Calculated properties

When Ag2CuSn intermetallic (Pmn2_1) is calculated with PET-OMat-S (machine-learned potential), the lowest q = 0 optical phonon frequency ν_opt (minus sign if imaginary) is 54.20 cm⁻¹.
We ran DFT (PBEsol) on the (0 0 1) face of elemental silver (12.2 Å film) and found that its density of states within about 0.2 eV of the Fermi energy is 0.287 states/eV per atom.
We ran DFT (PBE) on a (100) film of cobalt nickel silicide CoNi3Si4 (about 8 Å thick (on the ordered crystal's own axes), with Sn for the outermost Si) and found that its density of states within about 0.2 eV of the Fermi energy is 0.393 states/eV per atom.
When Pt4Pd (C2/m) is calculated with DFT (PBEsol) (remark: doubtful), the density of states within about 0.4 eV of the Fermi energy is 1.574 states/eV per atom.
We ran DFT (PBEsol) on Ga substituting for Si in tetragonal WSi2 (I4/mmm) (1 in 18) and found that its substitutional energy is 0.65 eV.
We ran PET-OMat-S (machine-learned potential) on C49 titanium disilicide and found that its average volume per atom is 14.4 A^3/atom. In experiments on TiSi2 (Fddd), the volume is 14.14 Å³/atom (diffraction).
When the (0 0 1) face of metallic lithium (Fm-3m) (6.5 Å film) is calculated with DFT (PBEsol), the work function φ is 3.19 eV. Measurements on Li (bcc, Im-3m) find a work function of 2.9 eV (polycrystal, field emission).
When Ga2TeSe (R3m) is calculated with DFT-LDA, the calculated minimum vertical band gap is 0.244 eV. Measurements on GaTe0.5Se0.5 (alloy, monoclinic, C2/m) find a band gap of 1.8 eV (nanostructure, photoluminescence).
When a sheet of orthorhombic tin(II) selenide (Pnma) (3 layers) is calculated with HSE06 hybrid DFT, the ionization potential is 4.66 eV. When SnSe (orthorhombic (GeS-type, Pnma)) is measured, the ionisation energy is 4.92 eV ((100) face, XPS secondary cut-off).
We ran DFT (PBEsol) on a sheet of Pt4Se7Te and found that its lattice parameter along the a axis is 3.767 Å, its b-axis lattice constant is 6.515 Å and its thickness t measured between outermost atomic centres is 7.747 Å.
When the (0 1 0) face of magnesium zinc oxide Mg3ZnO4 (C2/m) (6.0 Å film) is calculated with PBE+D3(BJ), the ionization potential is 4.79 eV.
We ran DFT (PBEsol) on a tungsten atom occupying a molybdenum lattice site in potassium molybdenum sulfide KMo3S3 (P6_3/m) (1 in 12) and found that its substitutional energy is 0.47 eV.
When BaC2N2S2 (C2/c) is calculated with r2SCAN meta-GGA, the lattice parameter along the a axis is 10.44 Å, the b-axis lattice constant is 6.832 Å and the lattice parameter c is 8.523 Å. In the lab, it shows a = 10.188, b = 6.872, c = 8.522 Å (diffraction, on the paper's own axes).
When a phosphorus atom occupying a sulfur lattice site in WMoS2Te2 (P-6m2) (under -1.6% of biaxial strain in the (0001) plane (on the ordered crystal's own axes), 1 in 8) is calculated with HSE06 hybrid DFT (remark: doubtful), the calculated largest energy gap near the Fermi level is 0.688 eV, the net spin magnetisation per cell is 0.500 μ_B and the largest on-site spin moment is 0.054 μ_B.
We ran DFT (PBE) on Al8P4Sb3As (R3m) (remark: doubtful: it includes the strain energy of another functional's geometry) and found that its formation enthalpy is -0.37 eV atom⁻¹.
We ran DFT (PBE) on the (0 0 1) face of rocksalt lead(II) selenide (15.5 Å film) and found that its electron affinity (EA) is 3.78 eV. As measured, PbSe (Fm-3m) has an electron affinity of 4.2 eV.
We ran DFT (PBEsol) on hcp Al (P63/mmc) (remark: doubtful) and found that its density of states within about 0.4 eV of the Fermi energy is 0.447 states/eV per atom.
We ran r2SCAN meta-GGA on the (1 1 1) face of L12 Fe3Pt (8.6 Å film) (remark: doubtful: it includes the strain energy of another functional's geometry) and found that its surface energy σ is 2.09 J/m².
We ran r2SCAN meta-GGA on SnC2Si9 (Cm) and found that its average volume per atom is 16.8 A^3/atom.
When the (0 0 1) face of zirconium tantalum carbide ZrTa2C3 (I4/mmm) (13.5 Å film) is calculated with DFT-LDA (remark: doubtful: it includes the strain energy of another functional's geometry), the surface energy σ is 2.14 J/m².
When a neutral vacant indium site in gallium scandium indium oxide Ga2ScInO6 (R3) (40-atom cell) is calculated with r2SCAN meta-GGA, the calculated largest energy gap near the Fermi level is 3.228 eV and the calculated E_gap (HOMO-LUMO) is 0.056 eV.
When orthorhombic PtSi (Pnma) is calculated with DFT (PBE) (remark: doubtful: it includes the strain energy of another functional's geometry), the formation enthalpy is -0.66 eV atom⁻¹. Experiment gives PtSi (Pnma) a formation enthalpy of -120 kJ/mol, or -0.62 eV/atom (298.15 K).
When Na4CrSO8 (Amm2) is calculated with DFT (PBE) (remark: doubtful: it includes the strain energy of another functional's geometry), the ΔE_mix vs. Cmcm Na2CrO4 and Cmcm Na2SO4 is 2.774 meV atom⁻¹.
When the neutral hydrogen interstitial in PbMg2S3O12 (P6_3/m) (36-atom cell) is calculated with DFT (PBE), the greatest distance moved by any host atom is 0.156 Å.